In the lab, unstrained Ge2N2O (Cmc21) shows a volume of 13.68 Å³/atom (diffraction). WC predicts that Ge2N2O (Cc) (under uniaxial strain of +1% in the [010] direction) has a mean atomic volume of 13.4 Å³/atom.
PET-OMat-S (machine-learned potential) predicts that WNb2 (P-3m1) has a mean atomic volume of 17.5 Å³/atom.
DFT-PBEsol predicts that Nb3Si3C5 (Cm) has a mean atomic volume of 10.5 Å³/atom.
PET-OMat-S (machine-learned potential) gives HfFe6Ga6 (Immm) (+3% (001) biaxial strain) a mean atomic volume of 14.4 Å³/atom.
As measured, unstrained FeS2 (Pnnm) has a volume of 13.61 Å³/atom (diffraction). PET-OMat-S (machine-learned potential) gives marcasite FeS2 (Pnnm) (+1.6% uniaxial strain along [001]) a mean atomic volume of 13.7 Å³/atom.
Experimentally, unstrained Ti3Ir (Pm-3n) has a volume of 15.64 Å³/atom (diffraction). PET-MAD-S 1.6 (machine-learned potential) predicts that A15 Ti3Ir (Pm-3n) (-2.4% uniaxial strain along [111]) has a mean atomic volume of 15.6 Å³/atom.
DFT (r2SCAN) gives Mg4HfSiO8 (C2/m) (under 4 GPa pressure) a mean atomic volume of 10.4 Å³/atom.
MACE-MPA-0 (machine-learned potential) gives ordered MnTe0.5Se0.5 (R-3m) a mean atomic volume of 22.0 Å³/atom.